Calculations on half-Heusler yttrium palladium bismuthide with LDA yield a volume of 24 Å³/atom.

With PBEsol, we obtain for Cd1 Ge1 H2 O4 [Pm, monoclinic] (+1% biaxial strain in the (001) plane) a volume of 9 Å³/atom.

Calculations on Hf1 O5 W1 [Pm, monoclinic] (+2% biaxial strain in the (001) plane) with PET-OMAD-S (machine-learned potential) yield a volume of 14 Å³/atom.

Calculations on samarium(II) sulfide (SmS) [Fm-3m, cubic] with MACE-MPA-0 (machine-learned potential) yield a volume of 23 Å³/atom. In the lab, it shows a volume of 23.15 Å³/atom (diffraction).